First-principles data

| formula | symmetry | system | functional | remark | result | expt. |
|---|---|---|---|---|---|---|
| trigonal Te | P3121 | +2% biaxial strain in the (0001) plane, other dimensions held | PBEsol | - | min. optical phonon freq. at Γ (imag. as negative) 81.14 cm^-1 | - |
| K2PdF6 (potassium hexafluoropalladate(IV)) | Fm-3m, #225 | - | PBEsol | - | E_form -2.11 eV/atom | K2PdF6 (phase not stated): formation enthalpy -2040 kJ/mol (298 K) |
| NaSnP | P4/nmm | on the lattice of NaZnP | PBEsol | - | mean NN distance 2.605 Å; average of the 4 shortest interatomic distances from the Sn site 2.833 Å | - |
| Ti3Nb3Al2C4 | P-3m1, #164 | (10-10) biaxial strain, ε = -1.5% | RPBE | - | theoretical Eg 0.00 eV | - |
| Pb3SnO | Pm-3m, #221 | - | PBEsol | - | bulk modulus B0 61 GPa | - |
| hcp zirconium | - | (0001) biaxial strain, ε = -1.2% | PET-MAD-S 1.6 (machine-learned potential) | - | elastic strain energy 3.691 meV atom⁻¹; mean biaxial stress (tension positive) -2.083 GPa | - |
| Sr2TiNbO6 | P4/mmm, #123 | - | TPSS | - | density of states within about 0.2 eV of the Fermi energy 0.195 states/eV per atom | - |
| LaMnBiO | P4/nmm, #129 | 4 GPa | SCAN | - | electron band mass 2.94 m0 | - |
| MgGeZn2O4 | Ima2, #46 | - | PBEsol | - | volume per atom 13.4 Å^3/atom | - |
| ordered W0.5Mo0.5O3 | P2_1/m, #11 | - | LDA | - | theoretical minimum direct band gap 1.674 eV | - |
| ordered CdSe0.5Te0.5 | R-3m, #166 | - | TPSS | doubtful: it includes the strain energy of another functional's geometry | relative energy vs. the P4/nmm polymorph -3.63 meV atom⁻¹ | - |
| ordered InP0.5As0.25Sb0.25 | P-42m, #111 | - | r2SCAN | - | E_form -0.31 eV/atom | - |
| ordered Ba0.5Ca0.5TiO3 | Fm-3m, #225 | (111) plane strained biaxially by +1.5%, remaining dimensions unchanged | PBE0 | - | theoretical minimum direct band gap 3.853 eV | - |
| ordered RuGe0.25Si0.75 | R3, #146 | (11-20) biaxial strain, ε = +3.6% | r2SCAN0 | doubtful: the step to a band edge, which was taken from another method's bands, may not hold here | theoretical minimum direct band gap 1.206 eV | - |
| ordered AlP0.25As0.5Sb0.25 | Pm, #6 | (010) biaxial strain, ε = -1.5% | HSE06@PBE | - | theoretical minimum direct band gap 1.493 eV | - |
| BaPb2Sb2 | Cmc2_1, #36 | - | PBE+D3 | doubtful: it relaxed to a cell whose proportions differ from the given one's by over 8% | E_form -0.42 eV/atom | - |
| ZrCuSi2 | P4/nmm | - | AM05 | - | density of states within about 0.2 eV of the Fermi energy 0.401 states/eV per atom | - |
| SnNbGe2 | P-4m2, #115 | - | PBEsol | without LO-TO splitting | highest Γ-point phonon frequency 271 cm^-1 | - |
| Zr3V2Si3 | Cmcm | - | PBE | - | maximum spin magnetic moment on a single atom 0.000 Bohr magnetons | - |
| RuPb2TaO6 | Fm-3m | - | PET-OMat-S (machine-learned potential) | - | min. optical phonon freq. at Γ (imag. as negative) -97.67 cm^-1 | - |
| ordered Rb0.5K0.5H | P4/mmm, #123 | - | WC | - | theoretical minimum direct band gap 2.725 eV | - |
| LN-type zinc metastannate | - | - | PBE | doubtful: it includes the strain energy of another functional's geometry | E_form -1.51 eV/atom | - |
| Janus SnSSe | - | P3m1 ordered phase, 50% dissimilar pairs | r2SCAN+D3(BJ) | - | a-axis lattice constant 3.743 Å; lattice parameter c 30.42 Å; D_calc 5.169 g/cm3; mean NN distance 2.628 Å | - |
| Ta2Zr2CN3 | P4/mmm, #123 | 8 GPa | LDA | - | density of states within about 0.2 eV of the Fermi energy 0.353 states/eV per atom | - |
| ordered MoS1.5Se0.5 | P3m1, #156 | under uniaxial strain of +3% in the [1-100] direction, other dimensions fixed | PBE | - | theoretical Eg 0.52 eV | MoS1.5Se0.5 (alloy, P63/mmc): optical gap 1.79 eV (1 layer, photoluminescence) |
| GeBiSbSe4 | I-4m2, #119 | - | MACE-MPA-0 (machine-learned potential) | without LO-TO splitting | highest Γ-point phonon frequency 138 cm^-1 | - |
| anatase hafnia | - | - | PET-OMAD-S (machine-learned potential) | without LO-TO splitting | highest Γ-point phonon frequency 639 cm^-1 | HfO2 (P21/c): highest zone-centre phonon 773 cm⁻¹ (Raman scattering) |
| B3BiAsSb | P3m1 | - | PET-OMat-S (machine-learned potential) | - | stiffness matrix element C44 68.18 GPa; Poisson's ratio (Voigt–Reuss–Hill average) 0.194; vL (polycrystal) 5.376 km/s; polycrystalline transverse sound velocity 3.312 km/s; Debye temperature derived from elastic moduli 416.7 K | - |
| α-AlF3 | R-3c | - | r2SCANh | - | theoretical minimum direct band gap 9.548 eV | band gap 11.0 eV (approximate value) |
| In5NAs4 | I-4m2, #119 | - | r2SCAN | - | D_calc 5.809 g/cm3; mean NN distance 2.521 Å; a-axis lattice constant 4.180 Å; lattice parameter c 29.05 Å; average of the 4 shortest interatomic distances from the N site 2.306 Å | - |
| TaNbO5 | P1 | P1 order with 33% unlike pairs | PBE | - | E_form -2.75 eV/atom | - |
| GaSe (gallium selenide) | - | 2D slab | SCAN | - | CBM depth below vacuum 3.66 eV | - |